Computed values

Li2TiWO6 (R3, No. 146) / PET-OMat-S (machine-learned potential) / bulk modulus: 85 GPa
B3N2P (Cm), +2.4% uniaxial strain along [010] / LDA / electron effective mass: 0.47 electron masses
MnCl2 (P-3m1, No. 164), lattice parameters set to TiCl2 values / PBEsol / largest spin moment on one atom: 4.393 μB
GaTe, sheet / PBE+D3(BJ) / calculated smallest direct gap: 1.693 eV
Ni12HgAl3 (P4/mmm, No. 123) / PBEsol (remark: doubtful: it includes the strain energy of another functional's geometry) / formation energy: -0.3 eV per atom
rhombohedral Bi2Se3, at a pressure of 1.5 GPa / PBE+D3(BJ) (remark: without LO-TO splitting) / highest zone-center phonon: 183 cm⁻¹; vs measured: Bi2Se3 (R-3m) at ambient pressure: highest zone-centre phonon = 174.5 cm⁻¹ (single crystal, Raman scattering)
LaNbO4 (I41/a), -1% biaxial strain in the (001) plane / PBEsol / calculated band gap: 4.1 eV; vs measured: unstrained LaNbO4 (monoclinic fergusonite, C2/c): band gap = 4.35 eV (powder, UV-vis diffuse reflectance)
BaAl2ZrO6 (R32, No. 155) / HSE06@PBE / calculated band gap: 4.9 eV